YInO$_{2}$S [P4mm]
functional: SevenNet-l3i5+D3(BJ) (machine-learned potential)
volume: 17.7 A^3/atom

ScInW$_{2}$N$_{6}$ [Pm]
functional: GGA-PBEsol
volume: 14.0 A^3/atom

BaSr$_{2}$Mg$_{2}$O$_{5}$ [C2/m]
functional: LDA
volume: 14.3 A^3/atom

SrRu$_{2}$Ga$_{3}$ [P6/mmm]
functional: MS2
volume: 18.1 A^3/atom

NbTi2AlB [P4/mmm]
functional: LDA
volume: 15.1 A^3/atom

TiNiRu$_{5}$ [P4/mmm]
functional: BEEF-vdW
volume: 14.7 A^3/atom

TiPtRu$_{2}$ [P4/mmm]
functional: SOGGA
volume: 13.9 A^3/atom

YAlO$_{3}$ [Imma]
functional: r²SCAN+D3(BJ)-ATM
volume: 10.1 A^3/atom
observed: YAlO3 (P63/mmc): volume = 12.34 Å³/atom (diffraction)

HfIrAuIn [F$\bar{4}$3m]
functional: LDA
volume: 17.4 A^3/atom

FeIr$_{2}$Rh [I$\bar{4}$m2], at 6 GPa
functional: PET-OMat-S (machine-learned potential)
volume: 13.2 A^3/atom

ZrIBr$_{2}$ [Ama2]
functional: vdW-DF-cx
volume: 31.2 A^3/atom

CoPt$_{2}$Cu [Pmmm]
functional: LDA
volume: 12.8 A^3/atom